[r²SCAN] CdHgS2 (space group P4/mmm), 1 + 1 superlattice: calculated energy band gap = 0.0 eV
[GGA-PBEsol] α-tantalum metal: D(E) averaged from about 0.4 eV below to about 0.4 eV above EF = 1.329 states/eV per atom
[HSE] Ba8PbGeP2 (space group P4/mmm), 1 + 1 superlattice: elastic tensor component C33 = 56.43 GPa, elastic tensor component C44 = 7.57 GPa, Poisson's ratio νH in the Hill approximation = 0.296, longitudinal sound speed in the polycrystalline material = 2.969 km/s, transverse elastic wave velocity in the polycrystal = 1.598 km/s, θD from elastic constants = 152.8 K
[TM] ceria (cerium dioxide): V/N = 13 Å³/atom; vs measured: volume = 13.18 Å³/atom (298 K, diffraction)
[MACE-MPA-0 (machine-learned potential)] Al₂MnNi (space group P4/mmm): ΔHf = -0.5 eV atom⁻¹
[GGA-PBEsol] LaIr2AsSi (space group I4mm): ΔHf = -0.9 eV atom⁻¹
[r²SCAN] FeMnZn₂Zr₄ (space group Pmma), SL with (m, n) = (2, 2): ΔHf = -0.1 eV atom⁻¹
[GGA-PBEsol] Al₂MgS₂Se₂ (space group P4̄), SL with (m, n) = (2, 2): K0 = 38 GPa
[GGA-PBEsol] Cd₂Ni₃Pd₃ (space group P3̄m1), SL with (m, n) = (2, 2): D(E) averaged from about 0.4 eV below to about 0.4 eV above EF = 0.989 states/eV per atom, spin polarization near the Fermi level = -39.77 %, highest spin magnetic moment among all atomic sites = 0.537 μ_B
[GGA-PBEsol] Mo₂Ni₃Pt₃ (space group R3̄m), SL with (m, n) = (2, 2): V/N = 13 Å³/atom
[HSE] Al₃CuTi₂ (space group P6̄m2) (remark: doubtful: it includes the strain energy of another functional's geometry): ΔHf = -0.4 eV atom⁻¹
[PET-OMat-S (machine-learned potential)] Co₃Ga₂Mn (space group Cmmm): K0 = 169 GPa
[v2-sregTM] AgRhW₂ (space group P4/mmm): D(E) averaged from about 0.4 eV below to about 0.4 eV above EF = 0.839 states/eV per atom
[SCAN] AsCaPRb₂Sr (space group Pmm2), SL with (m, n) = (1, 1): effective mass of electrons = 0.27 m₀
[PET-OMAD-S (machine-learned potential)] AsCuMgPY (space group P3m1), SL with (m, n) = (1, 1): ΔHf = -0.9 eV atom⁻¹
[HSE] Cu₃Li (space group I4/mmm): V/N = 12 Å³/atom